Within GGA-PBEsol, Al2In2NP2As in Pm is found to have an atomic volume of 20.4 Å3/atom. Within GGA-PBEsol, CoCs2S2F in P-3m1 (ε_[0001] = +2.25%, uniaxial) is found to have an atomic volume of 21.4 Å3/atom. Ga2InP3 in I-4m2 (+3% equibiaxial strain in (001), other strain components zero) was studied in TASK, where its calculated band gap equals 1.93 eV. Within HSE, theta-Al2O3 (P = 4.5 GPa) is found to have a calculated smallest direct gap of 7.106 eV. Measurements on Al2O3 (hR10, R-3c) at ambient pressure find a band gap of 8.7 eV (ceramic, >99% purity). Within PET-OMat-S+D3(BJ) (machine-learned potential), InTeI in P-1 is found to have an atomic volume of 38.0 Å3/atom. Experiment gives InTeI (P21/c) a volume of 38.96 Å³/atom (diffraction). Be2Ge2P3Bi in C2 was studied in HSE, where its calculated smallest direct gap equals 1.212 eV and its m_h* (harmonic average over directions) equals 0.208 m0. ZnPbS2 in R-3m was studied in r²SCAN, where its electron band mass equals 0.22 m0. Sc3As2S in Immm (biaxially strained by -3% in the (100) plane) was studied in r²SCAN, where its energy relative to the unstrained structure equals 23.72 meV per atom and its average in-plane stress (σ_xx + σ_yy)/2 (tensile > 0) equals -6.780 GPa.